We ran DFT (PBEsol) on Al6 Co2 Cu1 Ni1 Pt2 [#25] (+1.6% [001] uniaxial strain) and found that its volume is 12.8 Å³/atom.
We ran revPBE on Au1 Hf2 [#139] (+4.5% (001) biaxial strain, out-of-plane dimension fixed) and found that its DOS within ~0.2 eV of EF is 0.456 states/eV per atom, its average band velocity magnitude at EF is 4.002 10⁵ m/s, its energy relative to the unstrained structure is 73.10 meV per atom and its average in-plane stress (tensile positive) is 11.27 GPa.
When O6 Pb2 Ru1 Ti1 [#123] is calculated with DFT (PBE), the magnetic moment per atom is 0.08 μB/atom.
We ran rigid-ion Morse (force field) on O5 Sc2 Zr1 [#36] and found that its lowest ω_opt(Γ) (< 0 if imaginary) is 116.3 cm⁻¹.
We ran MACE-MPA-0 (machine-learned potential) on Ag1 In1 O1 [#93] and found that its formation energy per atom is -0.37 eV per atom.
We ran PET-OMat-S (machine-learned potential) on PtS2 [Fd-3m] and found that its lowest ω_opt(Γ) (< 0 if imaginary) is 93.81 cm⁻¹.
We ran DFT (PBEsol) on η2-AlCu [#12] (relaxed from P-1) and found that its DOS within ~0.2 eV of EF is 0.212 states/eV per atom and its relative energy vs. the C2/m polymorph is -0.85 meV per atom.
We ran DFT (PBE) on Co2Pd3Sb2 [Ibam] and found that its maximum atom-resolved spin moment is 0.000 μB.
Experimentally, SiO2 (phase not stated) has a band gap of 9.0 eV (indirect). We ran PBE+SOC on silica (SiO2) [#227] and found that its theoretical band gap is 5.40 eV.
We ran SevenNet-l3i5 (machine-learned potential) on Li2 Nb1 O6 Ta1 [#25] and found that its formation energy per atom is -2.53 eV per atom.
We ran rVV10 on Cd1 Cl4 Ni1 [#12] and found that its lowest ω_opt(Γ) (< 0 if imaginary) is 73.57 cm⁻¹.
We ran HSE06@PBE on Hf1 O4 Sn1 [#88] (under an applied pressure of 8 GPa) and found that its theoretical band gap is 5.12 eV.
We ran DFT (PBEsol) on Co2 Fe3 Pd1 [#123] and found that its magnetic moment per atom is 1.99 μB/atom.
When GaP (wurtzite, P63mc) is measured, the band gap is 2.13 eV (nanostructure, 4 K). When wurtzite gallium phosphide [#186] ((11-20) in-plane biaxial strain of +1.5%) is calculated with DFT (PBEsol), the theoretical band gap is 1.21 eV.
When FeSi [F-43m] is calculated with DFT (LDA), the DOS within ~0.2 eV of EF is 1.631 states/eV per atom, the average band velocity magnitude at EF is 1.977 10⁵ m/s, the spin polarization near EF is -70.96 % and the maximum atom-resolved spin moment is 1.419 μB.
We ran DFT (PBEsol) on Fe2 Mn1 Ni5 Pt4 [#99] (-3% [001] uniaxial strain) and found that its magnetic moment per atom is 1.17 μB/atom.